Simulation summary

GdMgAu2 [Fm-3m] / PBE, from the elastic constants / compressional wave speed in the polycrystal: 2.89 km/s / shear-wave speed in the polycrystal: 0.99 km/s / ΘD (elastic): 118 K
ordered In₀.₅Ga₀.₅Te [I4/mcm] / PBEsol, from the elastic constants / compressional wave speed in the polycrystal: 2.90 km/s / shear-wave speed in the polycrystal: 1.70 km/s / ΘD (elastic): 183 K
SrRu₂As₂ (strontium ruthenium arsenide) [I4/mmm] / PBE, from the elastic constants / compressional wave speed in the polycrystal: 4.25 km/s / shear-wave speed in the polycrystal: 2.36 km/s / ΘD (elastic): 276 K [observed: Debye temperature = 271 K (ThCr2Si2-type tetragonal, ceramic, calorimetric, low-temperature heat capacity)]
LuCuSe2 [P21/c] / r²SCAN+rVV10, from the elastic constants / compressional wave speed in the polycrystal: 3.98 km/s / shear-wave speed in the polycrystal: 2.17 km/s / ΘD (elastic): 264 K
NaCuSe (sodium copper selenide) [P4/nmm] / r²SCAN, from the elastic constants / compressional wave speed in the polycrystal: 3.97 km/s / shear-wave speed in the polycrystal: 2.18 km/s / ΘD (elastic): 270 K
Cs₂RbBiF₆ (cesium rubidium bismuth fluoride) [Fm3̄m] / r²SCAN, from the elastic constants / compressional wave speed in the polycrystal: 2.82 km/s / shear-wave speed in the polycrystal: 1.19 km/s / ΘD (elastic): 93 K
NaEuCu2F8 [I422] / r²SCAN, from the elastic constants / compressional wave speed in the polycrystal: 4.75 km/s / shear-wave speed in the polycrystal: 2.53 km/s / ΘD (elastic): 360 K
SrRh2As2 [P3221] / r²SCAN, from the elastic constants / compressional wave speed in the polycrystal: 4.64 km/s / shear-wave speed in the polycrystal: 2.32 km/s / ΘD (elastic): 281 K
TiWP [Pnma] / PBEsol, from the elastic constants / compressional wave speed in the polycrystal: 5.99 km/s / shear-wave speed in the polycrystal: 3.15 km/s / ΘD (elastic): 430 K
SrLaAlO₄ (strontium lanthanum aluminum oxide) [I4mm] / r²SCAN, from the elastic constants / compressional wave speed in the polycrystal: 6.88 km/s / shear-wave speed in the polycrystal: 3.89 km/s / ΘD (elastic): 552 K
Yb₄Sb₂O [I4/mmm] / r²SCAN, from the elastic constants / compressional wave speed in the polycrystal: 3.49 km/s / shear-wave speed in the polycrystal: 2.06 km/s / ΘD (elastic): 233 K
Re₃OsN (rhenium osmium nitride) [P6₃mc] / r²SCAN, from the elastic constants / compressional wave speed in the polycrystal: 6.01 km/s / shear-wave speed in the polycrystal: 3.42 km/s / ΘD (elastic): 487 K
Pb₂Mg₅Se₇ (lead magnesium selenide) [R3̄m] / r²SCAN+rVV10, from the elastic constants / compressional wave speed in the polycrystal: 4.48 km/s / shear-wave speed in the polycrystal: 2.59 km/s / ΘD (elastic): 302 K
intermetallic LaAuSn [F4̄3m] / r²SCAN+rVV10, from the elastic constants / compressional wave speed in the polycrystal: 3.66 km/s / shear-wave speed in the polycrystal: 1.88 km/s / ΘD (elastic): 206 K
BiIrSe [Pca21] / r²SCAN, from the elastic constants / compressional wave speed in the polycrystal: 4.31 km/s / shear-wave speed in the polycrystal: 2.48 km/s / ΘD (elastic): 295 K
KInTe₂ (potassium indium telluride) [I4/mcm] / r²SCAN+rVV10, from the elastic constants / compressional wave speed in the polycrystal: 2.84 km/s / shear-wave speed in the polycrystal: 1.67 km/s / ΘD (elastic): 169 K
ordered LuI₁.₅Cl₁.₅ [R32] / r²SCAN+rVV10, from the elastic constants / compressional wave speed in the polycrystal: 1.67 km/s / shear-wave speed in the polycrystal: 0.84 km/s / ΘD (elastic): 76 K
Sr₃MgNb₂O₉ (strontium magnesium niobium oxide) [P3̄m1] / r²SCAN, from the elastic constants / compressional wave speed in the polycrystal: 7.14 km/s / shear-wave speed in the polycrystal: 4.12 km/s / ΘD (elastic): 581 K
BaSiO3 [Pbcm] / r²SCAN+rVV10, from the elastic constants / compressional wave speed in the polycrystal: 5.21 km/s / shear-wave speed in the polycrystal: 3.00 km/s / ΘD (elastic): 405 K
K₂CaSnTe₄ (potassium calcium tin telluride) [I4̄2m] / r²SCAN+rVV10, from the elastic constants / compressional wave speed in the polycrystal: 2.64 km/s / shear-wave speed in the polycrystal: 1.37 km/s / ΘD (elastic): 135 K
Ti₂Pb₂C (titanium lead carbide) [P6₃/mmc] / PBE, from the elastic constants / compressional wave speed in the polycrystal: 3.20 km/s / shear-wave speed in the polycrystal: 1.73 km/s / ΘD (elastic): 200 K
Be₂P₂O₇ [C2] / r²SCAN+rVV10, from the elastic constants / compressional wave speed in the polycrystal: 7.17 km/s / shear-wave speed in the polycrystal: 4.50 km/s / ΘD (elastic): 645 K
Na2PdP [R3m] / PBEsol, from the elastic constants / compressional wave speed in the polycrystal: 4.11 km/s / shear-wave speed in the polycrystal: 2.39 km/s / ΘD (elastic): 278 K
CsRb₂TaTe₅ (cesium rubidium tantalum telluride) [P2₁] / r²SCAN+rVV10, from the elastic constants / compressional wave speed in the polycrystal: 2.34 km/s / shear-wave speed in the polycrystal: 1.33 km/s / ΘD (elastic): 128 K